Simulation summary

According to optB88-vdW, NaLiTa$_{2}$O$_{6}$ (No. 146) has a directionally averaged hole effective mass (harmonic mean) of 2.518 m0.

At the rev-vdW-DF2 level, AlIn$_{2}$Ga$_{9}$N$_{12}$ (No. 8) shows a directionally averaged hole effective mass (harmonic mean) of 0.438 m0.

According to PBE, CsKNaScF6 (Pmmm) (remark: doubtful) has a directionally averaged hole effective mass (harmonic mean) of 2.667 m0.

At the LDA level, CdSnI$_{3}$Br (No. 8) shows a directionally averaged hole effective mass (harmonic mean) of 0.810 m0.

At the r2SCAN+rVV10 level, Ge$_{2}$Bi$_{2}$Se$_{5}$ (No. 164) shows a directionally averaged hole effective mass (harmonic mean) of 0.236 m0.

At the PBE+D3(BJ) level, beta-InSe shows a directionally averaged hole effective mass (harmonic mean) of 0.118 m0. In the lab, InSe (3-layer polytype, R3m) shows a hole mass of 0.73 m_e (in the basal plane, photoluminescence of acceptor levels).

According to PBE, PbZrSn$_{2}$O$_{8}$ (No. 35) has a directionally averaged hole effective mass (harmonic mean) of 1.705 m0.

According to r2SCAN, Bi2Sb2STe5 (Cm) (remark: doubtful: the gap is so narrow that the bands may be inverted) has a directionally averaged hole effective mass (harmonic mean) of 0.069 m0.

According to GLLB-SC, Tl$_{3}$AsSe$_{2}$S (No. 8) has a directionally averaged hole effective mass (harmonic mean) of 0.487 m0.

At the PBEsol+D3(BJ) level, Cs3Mg3Br7Cl2 (C2/m) shows a directionally averaged hole effective mass (harmonic mean) of 1.051 m0 and an excess enthalpy over a mechanical mixture of R$\bar{3}$m CsMgCl$_{3}$ and R$\bar{3}$m CsMgBr$_{3}$ of 6.399 meV per atom.

According to LDA, Ti$_{2}$N$_{2}$ClBr (No. 160) has a directionally averaged hole effective mass (harmonic mean) of 0.797 m0.

According to PBE, a two-dimensional (2D) nanosheet of CdTeMoO$_{6}$ (No. 113) (2 layers) (remark: doubtful) has a directionally averaged hole effective mass (harmonic mean) of 2.128 m0.

At the PBE level, TiSnP2N6 (Imm2) shows a directionally averaged hole effective mass (harmonic mean) of 0.898 m0, a G$_{H}$ of 56.43 GPa, an isotropic Young's modulus in the Voigt–Reuss–Hill (VRH) scheme of 151.6 GPa, a maximum zone-centre vibrational frequency of the computational cell of 1047 cm-1, an excess enthalpy over a mechanical mixture of Amm2 TiPN$_{3}$ and Amm2 SnPN$_{3}$ of 15.69 meV per atom and a Poisson's ratio (Hill) of 0.343.

At the PBE level, YGaO3 (R-3c) shows a directionally averaged hole effective mass (harmonic mean) of 1.186 m0 and a maximum zone-centre vibrational frequency of the computational cell of 671.4 cm-1.

At the PW91 level, Hg$_{2}$AlIn$_{3}$Se$_{8}$ (No. 5) shows a directionally averaged hole effective mass (harmonic mean) of 0.263 m0 and an excess enthalpy over a mechanical mixture of I$\bar{4}$ HgIn$_{2}$Se$_{4}$ and I$\bar{4}$ HgAl$_{2}$Se$_{4}$ of 2.585 meV per atom.

According to PBE+D3, In$_{3}$Se$_{2}$S (No. 8) has a directionally averaged hole effective mass (harmonic mean) of 0.207 m0.

According to PBEsol, Be$_{2}$Zn$_{4}$Te$_{3}$Se$_{3}$ (No. 8) has a directionally averaged hole effective mass (harmonic mean) of 0.256 m0.

According to PBE+D3(BJ), La3YGe2I4 (Pm) (remark: doubtful: the gap is so narrow that the bands may be inverted) has a directionally averaged hole effective mass (harmonic mean) of 0.709 m0.

According to PBE+D3(BJ), a two-dimensional (2D) nanosheet of Ga$_{2}$SeS (No. 156) (3 layers) has a directionally averaged hole effective mass (harmonic mean) of 2.990 m0.

At the PBE+D4 level, a two-dimensional (2D) nanosheet of GaS (No. 166) (2 layers) shows a directionally averaged hole effective mass (harmonic mean) of 4.135 m0.

According to r2SCAN+D3(BJ), SnSSe (No. 12) (remark: doubtful) has a directionally averaged hole effective mass (harmonic mean) of 0.799 m0.

According to PBE, InGa$_{2}$Se$_{2}$S (No. 8) has a directionally averaged hole effective mass (harmonic mean) of 0.231 m0.

At the PBE+D3(BJ) level, In$_{2}$SeS (No. 8) shows a directionally averaged hole effective mass (harmonic mean) of 0.189 m0.

According to PW91, Al$_{2}$In$_{2}$P$_{2}$AsSb (No. 25) has a directionally averaged hole effective mass (harmonic mean) of 0.125 m0.

At the LDA level, Sn$_{2}$GeSSe$_{5}$ (No. 8) (remark: doubtful: the gap is so narrow that the bands may be inverted) shows a directionally averaged hole effective mass (harmonic mean) of 0.747 m0.

According to PBEsol, Cd$_{2}$MgZnSe$_{4}$ (No. 6) has a directionally averaged hole effective mass (harmonic mean) of 0.281 m0, a G$_{H}$ of 16.98 GPa, an isotropic Young's modulus in the Voigt–Reuss–Hill (VRH) scheme of 46.05 GPa, a maximum zone-centre vibrational frequency of the computational cell of 288.9 cm-1, an excess enthalpy over a mechanical mixture of Pmc21 CdZnSe$_{2}$ and Pmc21 CdMgSe$_{2}$ of 4.497 meV per atom and a Poisson's ratio (Hill) of 0.356.

According to r2SCAN+rVV10, TiSnSe$_{4}$O$_{12}$ (No. 2) has a directionally averaged hole effective mass (harmonic mean) of 2.286 m0.

At the r2SCAN level, MoSeTe (P63mc) shows a directionally averaged hole effective mass (harmonic mean) of 0.993 m0.

According to WC, ZnSiO$_{3}$ (No. 12) (remark: doubtful) has a directionally averaged hole effective mass (harmonic mean) of 1.971 m0.

At the PBE level, Ga3Al2As4Sb (Imm2) shows a directionally averaged hole effective mass (harmonic mean) of 0.087 m0, a G$_{H}$ of 37.33 GPa and an isotropic Young's modulus in the Voigt–Reuss–Hill (VRH) scheme of 92.52 GPa.

At the optB86b-vdW level, a two-dimensional (2D) nanosheet of SnGeSSe (No. 6) (4 layers) shows a directionally averaged hole effective mass (harmonic mean) of 0.461 m0.

At the PBE level, Cu$_{2}$InAlO$_{4}$ (No. 12) (remark: doubtful) shows a directionally averaged hole effective mass (harmonic mean) of 3.006 m0.